Calculated properties

Formula  Space group  System  Functional  Remark  Result  expt.
BaSrRu2O6  P4/mmm, tetragonal  -  MACE-MPA-0 (machine-learned potential)  -  ΔE_f -1.88 eV per atom  -
WMoSiN  Pmm2, orthorhombic  uniaxial strain ∥ [010]: +1%  DFT (LDA)  -  mean density of states in a window of roughly ±0.2 eV centred on E_F 0.409 states/eV per atom; Fermi-surface average of v_F 3.745 10⁵ m/s  -
BeMnSeS  Pmm2, orthorhombic  -  BLYP  not the ground state  mean atomic volume 20.3 A^3/atom  -
ZrVN2  Pmmn, orthorhombic  -  DFT-PBE  -  ΔE_f -1.30 eV per atom  -
A7 Sb  -  under biaxial strain of -2% in the (0001) plane  DFT-PBE  -  strain-induced change in total energy 6.677 meV atom⁻¹; average in-plane normal stress (+ tensile, − compressive) -1.575 GPa  -
fcc Co  -  -  MEAM (force field)  -  mean atomic volume 11.1 A^3/atom  volume 11.13 Å³/atom (291 K, diffraction)
HfVTiO6  P3m1, trigonal  at a pressure of 5 GPa  PBEsol+U  -  mean density of states in a window of roughly ±0.2 eV centred on E_F 0.251 states/eV per atom; spin polarization near the Fermi level 99.98 %; maximum spin magnetic moment on a single atom 1.103 Bohr magnetons  -
rock-salt ZrN  Fm-3m, cubic  -  PW91  -  mean atomic volume 12.2 A^3/atom  volume 11.99 Å³/atom (diffraction)